First-principles data

Within HSE06, WAlS4 [No. 65] is found to have an atomic volume of 19 Å³ per atom. WPdPt [No. 63] was studied in LDA, where its atomic volume equals 15 Å³ per atom. Within BEEF-vdW, AlBAsSb [Pmm2] (+4.5% uniaxial strain along [001]) is found to have an atomic volume of 22 Å³ per atom. Ga2InB2P5 [No. 8] was studied in PBEsol, where its atomic volume equals 17 Å³ per atom. Within rSCAN, NaGaS2 [No. 164] is found to have an atomic volume of 19 Å³ per atom. MgCdIn [No. 216] was studied in PBEsol, where its atomic volume equals 25 Å³ per atom. NaLiBe2Sb2 [No. 164] (+3.6% uniaxial strain along [11-20]) was studied in PET-OMAD-S (machine-learned potential), where its atomic volume equals 20 Å³ per atom. 2H-SiC [P63mc] was studied in PBEsol+D3, where its atomic volume equals 10 Å³ per atom. When SiC (P63mc) is measured, the volume is 10.34 Å³/atom (diffraction). Ba2SrMn2O8 [R-3m] was studied in r²SCAN, where its atomic volume equals 15 Å³ per atom. SnO2 (tin(IV) oxide) [No. 12] was studied in N12, where its atomic volume equals 13 Å³ per atom. In experiments on SnO2 (P42/mnm), the volume is 11.91 Å³/atom (diffraction). WHfNbO6 [No. 149] was studied in rMS-RPBEl, where its atomic volume equals 12 Å³ per atom. Within r²SCAN, InGaAl2N4 [No. 166] is found to have an atomic volume of 10 Å³ per atom. Within r²SCAN, SrAl2S4 (strontium thioaluminate) [No. 97] is found to have an atomic volume of 24 Å³ per atom. AuAl3P4 [No. 156] was studied in GFN1-xTB (tight binding), where its atomic volume equals 21 Å³ per atom. rhombohedral dibismuth tritelluride [No. 166] (-3% uniaxial strain along [11-20]) was studied in HSE06+D3(BJ), where its atomic volume equals 32 Å³ per atom. Experiment gives unstrained Bi2Te3 (R-3m) a volume of 33.87 Å³/atom (diffraction). Au2InPd2Sb [No. 115] was studied in HISS, where its atomic volume equals 21 Å³ per atom. Within PBEsol, NiAu2Zn3 [P4/mmm] is found to have an atomic volume of 14 Å³ per atom. Mg4GeS5 [No. 79] was studied in PBEsol, where its atomic volume equals 18 Å³ per atom. Within LDA, Ga4AlAs5 [I-4] is found to have an atomic volume of 22 Å³ per atom. Within vdW-DF-C09, SrCu2 [No. 141] is found to have an atomic volume of 21 Å³ per atom. FrCs3Br4 [Cmmm] was studied in PET-MAD-S 1.6 (machine-learned potential), where its atomic volume equals 50 Å³ per atom. Within r²SCAN, ScB3N4 [Pm] is found to have an atomic volume of 8 Å³ per atom. SrGa2Ge2 [P-3m1] was studied in HSE12, where its atomic volume equals 23 Å³ per atom. TaIr [No. 65] was studied in MACE-MPA-0 (machine-learned potential), where its atomic volume equals 16 Å³ per atom. Experiment gives TaIr (Pmma) a volume of 15.47 Å³/atom (diffraction).